Computed values

compound & symmetry & case & theory & remark & result & experimental value \\
\hline
alpha-quartz germanium dioxide & P3_121 & pair made of a vacancy on the Ge sublattice and F on the O site (V_{Ge}–F_{O}), in its lowest form at each charge & DD-r²SCAN & the supercell may bias an open shell's anisotropy; not checked against measurements & strain derivative of the formation energy in charge state 0 under tensile biaxial strain in the (001) plane 86 meV/%; strain derivative of the defect formation energy for uniaxial stress along [100] (tensile strain positive), charge state 0, minimum over defect orientations -21 meV/%; strain derivative of the defect formation energy for uniaxial stress along [100] (tensile strain positive), charge state 0, maximum over defect orientations 121 meV/% & - \\
lone ruthenium atom on copper (100) carrying 25% of a monolayer of nitrogen & - & - & PBEsol & the same calculation in r2SCAN+rVV10 missed its lab check on metal adatoms; the added element's arrangement is assumed & E_b of the adatom relative to the free atom (negative = bound) -5.580 eV & - \\
outward diffusion of N at the Mo(111) surface & - & 1.9 N atoms/nm², from its most stable site up to 2.15 Å deep to that on the surface & RPBE on rescaled rev-vdW-DF2 geometries & - & overall electronic energy barrier (w/o ZPVE) 1.32 eV & - \\
a-InGaZnO4 (low density, 5.24 g/cc) & - & O atom (bonded to 2 In and 1 Zn; 3.06 Å from the defect) at interstitial H (charge -1; as H on metal; nearest metals Ga at 1.6 Å, In at 2.7 Å, Ga at 2.7 Å, Ga at 2.9 Å and Zn at 2.9 Å) & r2SCAN & such values missed their lab check; a learned potential made the glass; usually not the lowest form at this charge & C_Q(¹⁷O) 4.31 MHz; η_Q 0.62 & - \\
perovskite-type SrTiO3 co-doped on the Ti sublattice with 1 Ga and 1 Ta per 4 formula units & - & lowest arrangement found, stress-free, space group P4, pseudocubic axes a ≤ b ≤ c, single domain at 0 K and fixed strain & PBEsol & the same calculation in r2SCAN+rVV10 missed its lab check; functionals disagree on whether it's polar; the cell is polar, so this may be a frozen ferroelectric's response; omits the quantum motion that keeps real SrTiO3 non-polar & ΔD/(ε_0 ΔE) along b between E = ±1 MV/cm 81.9; ΔP_b from 0 to 1 MV/cm (E ∥ b) 7.16 μC/cm²; stored energy density at 1 MV/cm along the b axis 3.39 J/cm³ & - \\
the gas-phase dissociation ZrF2Cl2 → ZrF2Cl + Cl & - & - & CCSD(T)//ωB97X-D3(BJ) & not checked against measurements & D_0 5.00 eV & - \\
gaseous ScCl3(NCMe) & - & name: (acetonitrile)trichloroscandium & B2GP-PLYP-D3(BJ)//ωB97X-D3(BJ) & not checked against measurements & ionisation energy (vertical) 10.46 eV; adiabatic IP 9.78 eV; EA (vertical) 0.05 eV; EA (adiabatic) 1.28 eV; vertical detachment energy of the anion 2.72 eV & - \\
elementary step NHNH* + * → NHN* + H* on Ni(111) & - & - & harmonic transition-state theory on RPBE//rev-vdW-DF2 & - & log10 k_fwd (s⁻¹) at 200 °C 4.5; log10 k_fwd (s⁻¹) at 300 °C 6.0; log10 k_fwd (s⁻¹) at 400 °C 7.2; common logarithm of the rate constant of the back reaction in s⁻¹ per site, at 300 °C and unit coverages 1.4; log10 of the fraction of gas-phase collisions with the surface that lead to reaction at 300 °C -3.4 & - \\
gallium zinc oxide (amorphous, 1 Ga per 1 Zn) & - & O atom (bonded to 2 Ga and 2 Zn at 1.92 to 2.04 Å), defect-free, quenched sample 2 & HSE06 on r²SCAN geometries & such values missed their lab check; a learned potential made the glass & C_Q(¹⁷O) 2.95 MHz & - \\
amorphous phase of In-Ga-Zn-O with 10:1:1 cation stoichiometry & - & O atom (bonded to 3 In at 2.04 to 2.10 Å) (the lower in coupling of 2 such), defect-free, quenched sample 4 & HSE06 on r²SCAN geometries & such values missed their lab check; a learned potential made the glass & C_Q(¹⁷O) 4.79 MHz & - \\
vitreous Si2N2O & - & reaction Si-O + HF → Si-F + H-O of one molecule with one Si-O bond, at one 1.68 Å bond picked for a low product, with the attacked Si bonded to 3 O and 1 N, and the leaving O to 2 Si at an angle of 89° to the bond & PBE0-D3(BJ) on r²SCAN+rVV10 geometries & the same calculation in r2SCAN+rVV10 missed its lab check on reaction energies; a learned potential made the glass; other bonds change too; the molecule splits at another bond first & ΔE_r with respect to the isolated gas molecule and the empty glass host (exothermic if < 0) -1.26 eV & - \\
the reaction TaHF4* → TaF4* + H* on Al-terminated Al3Ta(110) & - & - & rev-vdW-DF2 & this method puts whole depositions too far uphill & reaction energy at infinite separation of the adsorbed species 0.30 eV & - \\
amorphous Al2O3 with 7.2 OH/nm² & - & reaction O-H* + HfCl4 → O-HfCl3* + HCl, 1.11 nm² cell & r²SCAN+rVV10 & one patch of a glass that a learned potential made; other bonds change too; the slab has a lower form & d_Hf-O (new bond, product state) 2.03 Å & - \\
amorphous In-Ga-Zn oxide (In:Ga:Zn = 2:1:2) & - & In atom (neighbours O at 2.06, 2.09, 2.09, 2.11 and 2.17 Å; nearest metal Ga at 2.99 Å; 3.77 Å from the defect) at interstitial H (charge 0; as H on metal; nearest metals Zn at 1.7 Å, Zn at 1.8 Å, In at 2.9 Å, In at 3.3 Å and In at 3.5 Å) & LAK on r²SCAN geometries & a learned potential made the glass; the structure isn't a minimum in HSE06; the isotropic part lacks core polarization; this form is never the stable one in HSE06 & isotropic part of the ¹¹⁵In hyperfine tensor -74.3 MHz; principal hyperfine parameter A_ii of ¹¹⁵In (smallest in magnitude) -70.2 MHz; principal ¹¹⁵In hyperfine coupling constant of intermediate magnitude -74.9 MHz; principal value of A(¹¹⁵In) with the largest magnitude -77.9 MHz & - \\
Me-amd adsorbed on Sc/Si-terminated ScSi(010) (axes c < a < b) & - & Me-amd: N,N'-dimethylacetamidinate & r²SCAN+rVV10//rev-vdW-DF2 & the same calculation in rev-vdW-DF2 missed its lab check; the program warned about an electronic state & formation energy E_f with respect to gaseous CH4, NH3 and H2 2.48 eV & - \\
polar Pca2₁ phase of HfO2 with 6.25 cat.% In and compensating vacancies on 1.56% of O sites & - & (001) film at 0% biaxial strain, one quasi-random Hf30In2O63 cell, single domain, axis 1 the long one and 3 along the polarization as counted from fluorite & r²SCAN+rVV10 & not checked against measurements & effective thin-film piezoelectric coefficient d33,f (substrate-clamped, along the surface normal) -2.92 pm/V & - \\
a 5-layer stack of MoS2 in AbA BcB AbA BaB AbA stacking & - & sites lettered from the bottom, anions in capitals & optB86b-vdW & not checked against measurements & ΔV (electrostatic potential averaged over atomic sites, layer 2 − layer 1, counted from the bottom) -48.6 mV; ΔV (electrostatic potential averaged over atomic sites, layer 3 − layer 2, counted from the bottom) 56.3 mV; ΔV (electrostatic potential averaged over atomic sites, layer 4 − layer 3, counted from the bottom) -0.3 mV; ΔV (electrostatic potential averaged over atomic sites, layer 5 − layer 4, counted from the bottom) -7.6 mV & - \\
Ni self-interstitial diffusion along the Σ3 (112)[1-10] symmetric tilt GB in CsCl-type NiAl & - & - & r2SCAN & not checked against measurements & [1-10] migration barrier 0.10 eV; [11-1] migration barrier 0.98 eV; minimum migration barrier over directions, relative to the bulk value -0.12 eV; migration barrier in the easiest direction minus the bulk's, plus the segregation energy -1.32 eV & - \\
gas-phase dissociative ionization e⁻ + Zr(CH2SiMe3)Cl3 → ZrCl3⁺ + CH2SiMe3 + 2 e⁻ & - & - & B2GP-PLYP-D3(BJ)//ωB97X-D3(BJ) & not checked against measurements & thermodynamic threshold (T = 0 K) 11.09 eV & - \\
gaseous SiF3(NEt2)⁻ & - & doublet, anion of: (diethylamino)trifluorosilane & ωB97X-D3(BJ) & the ion is at best metastable & zero-point energy E_ZP 4.017 eV & - \\
OH-terminated wurtzite ZnO(0001) with a bridging hydroxyl density of 5.6 nm⁻² & - & reaction OH* + BuSH → SBu* + H2O (BuSH = butanethiol), 1.08 nm² cell, gas at 10 Pa & transition-state theory on r²SCAN+rVV10 & this method missed its lab check on sticking probabilities; an upper limit; no saddle was found; the polar slab has an unscreened field; with estimated vibrations & log10 of the fraction of impinging molecules that react at 250 °C 0.0 & - \\
wurtzite AlN with Ca on 4.17% of the cation sites and Ge on 4.17% of the cation sites & - & stress-free, one quasi-random Al44Ca2Ge2N48 cell, single domain & r2SCAN & the same calculation in r2SCAN+rVV10 missed its lab check & piezoelectric charge coefficient (d33) 5.3 pm/V; piezoelectric charge coefficient (d31) -2.2 pm/V; piezoelectric charge coefficient (d15) -2.9 pm/V; film piezoelectric modulus d33,f under substrate clamping, along c 3.99 pm/V & - \\
L21 ScPt2Sn & - & - & r2SCAN & the lattice has imaginary phonons at 295 K in one or more functionals & lattice parameter a 6.569 Å & a = 6.514 Å (diffraction) \\
two H sitting in one O vacancy of amorphous In-Zn oxide having In:Zn = 1:5 & - & - & HSE06 & a learned potential made the glass; not checked against measurements & standard deviation over vacancy sites of the energy change per H on trapping H from H2 gas, charge 0 for the empty and 0 for the filled vacancy, Fermi level at the conduction band minimum (CBM) 0.14 eV; standard deviation over vacancy sites of the energy change per H on trapping H from H2 gas, charge +2 for the empty and 0 for the filled vacancy, Fermi level at the conduction band minimum (CBM) 0.20 eV & - \\
isolated neutral Ca–Nb atom pair & - & lowest electronic state found & scalar-relativistic r²SCAN & - & ε_HOMO(R = 0.25 Å) -4.88 eV; ε_HOMO(R = 0.3 Å) -5.52 eV; ε_HOMO(R = 0.35 Å) -3.81 eV; ε_HOMO(R = 0.4 Å) -4.43 eV; ε_HOMO(R = 0.45 Å) -4.21 eV; ε_HOMO(R = 0.5 Å) -4.28 eV & - \\
gas-phase electron–ZnHF collision process yielding the ZnF⁺ fragment ion, a neutral H atom and 2 free electrons & - & - & CCSD(T)//ωB97X-D3(BJ) & not checked against measurements & thermodynamic threshold (T = 0 K) 12.82 eV & - \\
HfZrO4 & Pc & Al on Zr's site next to a vacancy of O, polar orthorhombic phase, Hf and Zr in alternate (001) planes, charge +2, spin 1/2, on the O site with 2 Hf and 2 Zr at a mean 2.19 Å, about C1 symmetry, nucleus: Zr with 7 O at 2.04 to 2.29 Å, 3.69 Å from the atom with the most spin & HSE06 & the isotropic part lacks core polarization & ⁹¹Zr anisotropic hyperfine coupling constant b (A∥ = a + 2b) -0.22 MHz & - \\
the reaction Pt(CH2CHCH2)* → Pt(CH2CHCH)* + H* on Si-terminated PtSi(011) (axes b < a < c) & - & - & rev-vdW-DF2 & this method missed its lab check; the barrier may be too low, as DFT didn't follow the whole path & E_TS − E_IS, with the adsorbed reactant as initial state 1.05 eV & - \\
amorphous phase of In-Ga-Zn-O with 1:3:2 cation stoichiometry & - & O atom (bonded to 1 In, 1 Ga and 1 Zn at 1.81 to 2.09 Å), defect-free, quenched sample 7 & HSE06 on r²SCAN geometries & such values missed their lab check; a learned potential made the glass & C_Q(¹⁷O) 5.33 MHz & - \\
amorphous MoO3 with 4.1 OH per nm² (a model of molybdenum's native oxide) & - & reaction [C4H9O3P]H* + MoO2Cl2 → [C4H9O3P]MoO2Cl* + HCl at a full inhibitor layer of butylphosphonic acid (bound by BuPO3H2 + OH* → PC4H10O3* + H2O; 3.4 per nm²), 1.46 nm² cell, gas at 10 Pa & transition-state theory on optB88-vdW//r²SCAN+rVV10 & not checked against measurements; from a constrained structure, not a true saddle; one patch of a glass that a learned potential made; with estimated vibrations & Arrhenius activation energy at 400 °C, relative to the adsorbed state 0.51 eV; decadic logarithm of the rate coefficient in s⁻¹ for reaction out of the adsorbed state at 400 °C 9.4; log10 of the fraction of impinging molecules that react at 400 °C -3.5 & - \\
monoclinic HfO2 & P21/c & interstitial Mo, net spin 1 μB at charge -3 and 0 μB at charge -4 & DD-r²SCAN + one-dimensional multiphonon theory with HSE06 coupling & one charge is never the lowest (negative U); the repulsion is overstated; such values missed their lab check badly, and real capture can be far faster & direct MPE electron capture cross section at 300 K (initial charge -3) 1.7e-22 cm² & - \\
amorphous phase of In-Ga-Zn-O with 1:1:4 cation stoichiometry & - & O atom (bonded to 4 Zn; 3.21 Å from the defect) at an O vacancy holding one H (charge +1; as H on metal; the missing O was bonded to 1 In, 1 Ga and 2 Zn; nearest metals Ga at 1.9 Å, Zn at 2.0 Å, In at 2.5 Å, Zn at 2.6 Å and Zn at 3.3 Å) & HSE06 on r²SCAN geometries & such values missed their lab check; a learned potential made the glass & C_Q(¹⁷O) -2.46 MHz & - \\